DFT results

an IrRhCo2(1 0 0) slab (space group I-4m2, No. 119) (3.6 Å thick film) was studied in DFT (r2SCAN), where its magnetic moment per atom equals 1.55 μB/atom.
Within DFT (PBEsol), KV2Br3Cl3 (space group Cm, No. 8) is found to have a magnetic moment per atom of 0.56 μB/atom.
Within DFT (r2SCAN), SrNi3 (space group R-3m) is found to have a magnetic moment per atom of 0.25 μB/atom.
a BaGdO2(11-20) slab (space group R-3m, No. 166) (5.3 Å thick film) was studied in PBEsol+SOC, where its magnetic moment per atom equals 1.87 μB/atom.
Within DFT (PBEsol), the (001) surface of FeSbTe (space group P21/c) (5.9 Å film) is found to have a magnetic moment per atom of 0.43 μB/atom.
Within HSEsol, a CoCu2(11-20) slab (space group P-6m2, No. 187) (4.9 Å thick film) is found to have a magnetic moment per atom of 0.68 μB/atom.
Within DFT (r2SCAN), a FeCo2Pt(1 0 0) slab (space group I-4m2, No. 119) (3.6 Å thick film) is found to have a magnetic moment per atom of 1.95 μB/atom.
CaIrO3 (space group R-3) was studied in hybrid DFT (HSE06), where its magnetic moment per atom equals 0.20 μB/atom. In experiments on CaIrO3 (Cmcm), the saturation moment per atom is 0.008 μB (polycrystal, 5 K, SQUID magnetometry).
a PbMn2O6(11-20) slab (space group P-31m, No. 162) (7.4 Å thick film) was studied in DFT (PBEsol) (remark: not the ground state), where its magnetic moment per atom equals 0.44 μB/atom.
a LiUN2(0 0 1) slab (space group I4_1/amd, No. 141) (16.5 Å thick film) was studied in PBEsol+D3(BJ), where its magnetic moment per atom equals 0.25 μB/atom.
a Ru2IrCo4(11-20) slab (space group R3m, No. 160) (3.9 Å thick film) was studied in DFT (PBEsol), where its magnetic moment per atom equals 0.94 μB/atom.
Within DFT (r2SCAN), a (001) film of Sc2N (about 7 Å thick, with Ti for the outermost Sc) is found to have a magnetic moment per atom of 0.48 μB/atom.